First-principles data

When Sr6NiPt [P312] is calculated with DFT (PBEsol), the volume is 39.6 Å³/atom.

We ran MACE-MPA-0 (machine-learned potential) on MnSn [P6/mmm] and found that its volume is 19.1 Å³/atom.

We ran PET-OMAD-S (machine-learned potential) on AuAg4 [R-3m] and found that its volume is 16.7 Å³/atom.

We ran DFT (PBEsol) on Tl3ClBr2 [P-3m1] and found that its volume is 34.0 Å³/atom.

We ran MACE-MPA-0 (machine-learned potential) on In3P2As [Cc] and found that its volume is 27.6 Å³/atom.

Experiment gives NbTe2 (C2/m) a volume of 26.20 Å³/atom (diffraction). We ran r2SCAN+D3(BJ)-ATM on NbTe2 [Cm] and found that its volume is 27.2 Å³/atom.

When Nb2Fe [I4/mcm] is calculated with r2SCAN meta-GGA, the volume is 15.5 Å³/atom.

We ran r2SCAN meta-GGA on KUF6 [R-3] and found that its volume is 16.0 Å³/atom.